Computed values

| formula | space group | lab value | method | atomic volume [Å³ per atom] |
|---|---|---|---|---|
| monoclinic Sc2InCl4F3 | P2/m | - | r2SCAN+rVV10 | 23.1 |
| triclinic Na5LiO3 | P-1 | - | PBE | 14.0 |
| hexagonal NaMgPd3Tl | P-6m2 | - | r2SCAN | 20.4 |
| Hf2Ni2Sn | P42/mnm | - | r2SCAN | 16.6 |
| Li7CuFe2O10 | P-1 | - | r2SCAN+U | 8.5 |
| triclinic K2Fe7O10 | P1 | - | r2SCAN+U | 14.0 |
| monoclinic Li5Cr2O7 | C2/c | - | r2SCAN+U+rVV10 | 8.2 |
| hexagonal lithium hydride | P63/mmc | LiH (Fm-3m): volume = 8.45 Å³/atom (diffraction) | PBE | 9.3 |